compound  space group  case  functional  remark  result  experiment
ordered Ga₀.₅Al₀.₅N  Pmmn  -  DFT (PBEsol)  -  volume 8.9 Å³/atom  -
SrCaCo₂O₄  I4/mmm  under biaxial strain of +0.75% in the (110) plane  MACE-MPA-0 (machine-learned potential)  -  E(ε) − E(0) 0.583 meV atom⁻¹; mean in-plane stress (negative in compression) 0.933 GPa  -
H₄NF-I  -  -  HSE06@PBE  -  computed energy gap 7.95 eV  -
TlIn  Fd3̄m  -  DFT (PBE)  -  theoretical density 9.171 g/cm^3; average nearest-neighbor distance ⟨dNN⟩ 3.444 Å; unit-cell parameter a 9.742 Å  -
MgGe₂O₃  P4mm  -  rev-vdW-DF2  -  theoretical density 3.954 g/cm^3; average nearest-neighbor distance ⟨dNN⟩ 2.024 Å; unit-cell parameter a 3.732 Å; length of lattice vector c 13.12 Å; average distance from the Ge site to its 4 nearest neighbors 2.104 Å  -
TaWS3Se  P3m1  +1% biaxial strain in the (0001) plane  LAK  -  computed energy gap 0.00 eV  -
ordered Ge₀.₂₅Si₀.₇₅  R3m  +2.4% axial strain in the [0001] direction  GFN1-xTB (tight binding)  -  computed energy gap 0.16 eV  -
hafnon (HfSiO₄)  -  -  PET-OMat-S (machine-learned potential)  -  volume 11.0 Å³/atom  volume 10.73 Å³/atom (diffraction)
W₃Se₄Te₂  P3m1  -  optB88-vdW  -  formation energy from the elements -0.08 eV atom⁻¹  -
anti-NiAs-type NbN  -  -  PET-MAD-S 1.6 (machine-learned potential)  without LO-TO splitting  highest phonon wavenumber at q = 0 (without LO–TO splitting) 662 cm-1  -
Ga6Se5S  -  sheet  PBE0@PBE  -  computed energy gap 3.81 eV  -
wurtzite MgTe  P6₃mc  under biaxial strain of -3% in the (0001) plane  DFT (PBEsol)  -  wavenumber of the lowest-lying optical phonon at the Brillouin zone centre (negative if imaginary) 32.16 cm-1; relative permittivity εr (electronic contribution, averaged over directions) 5.627; static refractive index n(0) averaged over directions 2.372; birefringence (ne − no) 0.032  -
Si₇C₃Ge₄  Imm2  at a pressure of 5 GPa  GFN1-xTB (tight binding)  -  density of states within about 0.4 eV of the Fermi energy 0.072 states/eV per atom  -
InGa₂B₃N₆  P3m1  -  DFT (PBE)  doubtful  computed energy gap 0.62 eV  -
RbCoP₃O₉  P6̄c2  -  PBE+U  -  total magnetic moment per atom 0.00 μB per atom  -
Hf₂NbCN₂  I4mm  with the lattice vectors of Hf₂ZrCN₂  DFT (PBEsol)  -  ρ × λ parallel to the c axis 23.74 10⁻¹⁶ Ω m²  -
Ba₂ZrTiO₆  P4mm  -  DFT (PBEsol)  without LO-TO splitting  highest phonon wavenumber at q = 0 (without LO–TO splitting) 747 cm-1  -
β-Sn₃N₄  -  -  PET-OMAD-S (machine-learned potential)  -  energy per atom referenced to the P31c structure -1.85 meV atom⁻¹  -
TiPtSSe₃  P3m1  -  PBE+D3(BJ)  -  formation energy from the elements -0.79 eV atom⁻¹  -
zinc-blende Sn₀.₅Ge₀.₅  -  -  PET-OMat-S (machine-learned potential)  -  polycrystalline transverse sound velocity 2.258 km s⁻¹; Debye temperature ΘD from the average sound velocity 240.0 K  -
CsRbFe4As4  Cmmm  -3.6% biaxial strain in the (100) plane, other dimensions held  DFT (LDA)  doubtful: it includes the strain energy of another functional's geometry  E(ε) − E(0) -23.16 meV atom⁻¹  -
hexagonal Li₃Sb  -  at a pressure of 4.5 GPa  DFT (r2SCAN)  -  computed minimum vertical band gap 2.310 eV  Li3Sb (Fm-3m): smallest direct gap 3.1 eV (film, optical)
MgHg₂S₂Se  P3m1  at a pressure of 2 GPa  r2SCAN+D4  -  volume 25.0 Å³/atom  -
Co3Pd  P-3m1  -  PET-OMat-S (machine-learned potential)  -  formation energy from the elements 0.07 eV atom⁻¹  -
MoW₃S₆Se₂  Cm  +1.6% axial strain in the [001] direction  GFN1-xTB (tight binding)  -  computed energy gap 1.78 eV  -
In₂O₃  P3₁21  under biaxial strain of -1% in the (112̄0) plane  DFT (PBEsol)  doubtful  harmonic average of the effective mass of holes over crystal directions 1.947 m0  -
Ta₅NbN₃  Cm  -  RPBE  -  density of states within about 0.2 eV of the Fermi energy 0.362 states/eV per atom  -
Mn₂Pt₂GaBi  R3m  without spin polarization  DFT (PBE)  -  volume 18.7 Å³/atom  -
PbPS₃  -  two-dimensional crystal  HSE06@PBE  -  computed minimum vertical band gap 3.156 eV  -
ordered Zr₀.₅Ti₀.₅N  P4/mmm  +1.5% axial strain in the [001] direction  PET-MAD-S 1.6 (machine-learned potential)  -  wavenumber of the lowest-lying optical phonon at the Brillouin zone centre (negative if imaginary) 189.4 cm-1  -
PdNiGeSi  Pm  +2.4% uniaxial strain along [100], other dimensions held  DFT (PBEsol)  doubtful: the k-mesh, or the interpolation on it, may be too coarse  E(ε) − E(0) 5.314 meV atom⁻¹; uniaxial stress σ (positive in tension) 4.690 GPa  -
TaNb₆C₇  R3̄m  -  DFT (PBE)  -  density of states within about 0.4 eV of the Fermi energy 0.371 states/eV per atom  -